First-principles data

We ran r²SCAN on Hf2WSiO8 (R3m) and found that its atomic volume is 25.4 Å^3/atom.
We ran PBE on InGa2Al3N6 (#8) and found that its atomic volume is 11.8 Å^3/atom.
When α-HAlO2 is calculated with MACE-MPA-0+D3(BJ) (machine-learned potential), the atomic volume is 7.4 Å^3/atom. In experiments on it, the volume is 7.38 Å³/atom (diffraction).
When In3Al2PSb4 (R3m) is calculated with MACE-MPA-0 (machine-learned potential), the atomic volume is 31.4 Å^3/atom.
We ran PBEsol on SnGeSeTe (Pmm2) and found that its atomic volume is 27.5 Å^3/atom.
We ran PET-OMat-S (machine-learned potential) on PbSc2SnO6 (#123) and found that its atomic volume is 13.8 Å^3/atom.
We ran SevenNet-l3i5+D3(BJ) (machine-learned potential) on B2NP (#187) (at 6 GPa) and found that its atomic volume is 10.7 Å^3/atom.
When Ti2SiGe (Pmmm) is calculated with r²SCAN, the atomic volume is 15.3 Å^3/atom.